With DFT (PBE), we obtain for elemental barium [No. 225] a near-Fermi-level density of states (DOS, window half-width ≈ 0.2 eV) of 1.675 states/eV per atom, a ⟨v_F⟩ of 2.398 10⁵ m/s, a free-carrier plasma energy averaged over all directions of 2.429 eV and a ρ_0λ averaged over transport directions of 25.63 10⁻¹⁶ Ω m².
With r²SCAN+rVV10, we obtain for 2H-aluminum monophosphide a computed energy band gap of 2.26 eV. As measured, AlP (zinc blende, F-43m) has a band gap of 2.43 eV (298 K).
With DFT (PBE), we obtain for Ti2CuAl [I4/mmm] (remark: doubtful: it includes the strain energy of another functional's geometry) a formation energy of -0.24 eV atom⁻¹.
Calculations on zinc-blende BP [F-43m] (-0.5% uniaxial strain along [110]) with GFN1-xTB (tight binding) yield a computed energy band gap of 2.04 eV. As measured, unstrained BP (F-43m) has a band gap of 2.0 eV (300 K).